Computed values

Crystal  Space group  Case  Method  Remark  Result  experiment
In₄PAsSb₂  Pm  -  PET-OMat-S (machine-learned potential)  -  θD from the mean sound velocity 219.9 K  -
Al3As2Sb  P3m1  on the lattice of Ga3As2Sb  PET-MAD-S 1.6 (machine-learned potential)  without LO-TO splitting  highest Γ-point phonon frequency 371 cm^-1  -
HfTiS₄  P3̄m1  [0001] axis strained uniaxially by +1.2%  PBE+D3(BJ)  -  mean strain normal to the load axis -0.057 %  -
Rb3Mn2NiF9  P63/mmc  -  PBE+U  -  ΔEf -2.89 eV per atom  -
Hg₂SSe  Cc  -  DFT-PBEsol  -  ΔEf -0.18 eV per atom  -
Cr₂FeRuN  P4/mmm  -  DFT-PBEsol  -  atomic volume 10.4 Å³/atom  -
MgCdZn2S4  P3m1  +2% biaxial strain in the (0001) plane  DFT-PBEsol  -  calculated min. direct gap 1.600 eV  -
rock-salt indium(III) nitride  Fm3̄m  -  DFT-PBE  -  isotropic shear modulus μ (Hill approximation) 95.23 GPa; Young's modulus E in the Hill approximation 238.2 GPa; second-order elastic constant C11 251.9 GPa; second-order elastic constant C12 113.2 GPa; second-order elastic constant C44 117.8 GPa; ν (Hill average) 0.251  -
BaPbF₄  P4/nmm  -  PBE+D3(BJ)  doubtful  hole conductivity effective mass (directional harmonic mean) 4.059 m0  -
Zr2N2S  Immm  -  HSE06@PBE  -  calculated bandgap 2.99 eV  Zr2N2S (P63/mmc): optical gap 2.9 eV (film, nanostructure, 99 nm, ellipsometry)
SiGe  Imm2  -  DFT (LDA)  -  atomic volume 21.8 Å³/atom  -
MoVSSe3  P3m1  +2% biaxial strain in the (0001) plane, other dimensions held  r2SCAN+rVV10  -  magnetic moment per atom 0.17 μB/atom  -
VHfSe₂S₂  P3m1  -  DFT (LDA)  -  average DOS within approximately ±0.2 eV of the Fermi level 0.371 states/eV per atom; spin polarisation near the Fermi level 67.94 %; largest on-site spin moment 1.067 μB  -
H2PbNi2As2O10  C2/m  on the lattice of H2PbRu2As2O10  DFT-PBE  -  magnetic moment per atom 0.12 μB/atom  -
Ta3C2Si  P63/mmc  -  DFT (r2SCAN)  -  average DOS within approximately ±0.4 eV of the Fermi level 0.434 states/eV per atom  -
Ir4GeSi3  R3  -  PET-OMat-S (machine-learned potential)  -  isotropic shear modulus μ (Hill approximation) 75.33 GPa; Young's modulus E in the Hill approximation 203.5 GPa; second-order elastic constant C11 333.9 GPa; second-order elastic constant C12 177.2 GPa; second-order elastic constant C13 172.8 GPa; second-order elastic constant C33 331.2 GPa  -
Sc₂Ni₂N₃Br₃  P6̄m2  -  PET-OMat-S (machine-learned potential)  -  ΔEf -0.38 eV per atom  -
SrCa₂F₆  I4/mmm  -  DFT-PBE  -  electron band mass 0.56 m0  -
Ta₅Pt₃Si₈  Pm  (001) biaxial strain, ε = +2.25%  PET-OMAD-S (machine-learned potential)  -  atomic volume 15.3 Å³/atom  -
Sc₂InN₃  P3̄m1  -  AM05  -  atomic volume 11.6 Å³/atom  -
HfNbTi2O8  Cm  +0.8% biaxial strain in the (100) plane  DFT (r2SCAN)  -  calculated bandgap 0.00 eV  -
LiBiCl4  C2/m  -  SevenNet-l3i5+D3(BJ) (machine-learned potential)  -  isotropic shear modulus μ (Hill approximation) 7.90 GPa; Young's modulus E in the Hill approximation 19.92 GPa; ν (Hill average) 0.261  -
InGa₃N₃Sb  P3m1  (0001) biaxial strain, ε = -2.4%  rVV10  -  average DOS within approximately ±0.2 eV of the Fermi level 0.129 states/eV per atom; strain energy per atom 17.63 meV atom⁻¹; mean in-plane stress (negative in compression) -7.311 GPa  -
Hf₃Cr₂Al₃  P6₃/mcm  -  MACE-MPA-0 (machine-learned potential)  -  isotropic shear modulus μ (Hill approximation) 57.02 GPa; Young's modulus E in the Hill approximation 148.1 GPa; second-order elastic constant C11 205.0 GPa; second-order elastic constant C12 110.3 GPa; second-order elastic constant C13 63.45 GPa; second-order elastic constant C33 218.7 GPa  -
CuCdPb₂O₄  P4mm  -  rev-vdW-DF2  -  ΔEf -0.97 eV per atom  -
AgIn₂Sn₂  I4mm  -  DFT-PBEsol  -  atomic volume 23.9 Å³/atom  -
RbPb₂I₅  I4/mcm  -  PBE+D3(BJ)  -  calculated bandgap 1.94 eV  -
rutile SnO2  P42/mnm  -  rSCAN  -  electron band mass 0.19 m0  electron mass 0.3 m_e (density-of-states)
CdHgS2  P3m1  +1% uniaxial strain along [0001]  HSE06@PBE  -  calculated bandgap 1.12 eV  -
KO₃Cl phase II  -  -  DFT-PBEsol  -  total (electronic + ionic) dielectric constant 5.7  KO3Cl (P21/m): static permittivity 5.1 (293 K)
SnGe3Se4  Cm  -  rev-vdW-DF2  -  ΔEf -0.30 eV per atom  -
aluminum oxide  R3m  -  DFT-PBEsol  -  ΔEf -3.04 eV per atom  Al2O3 (phase not stated): formation enthalpy -1669.8 kJ/mol (298 K)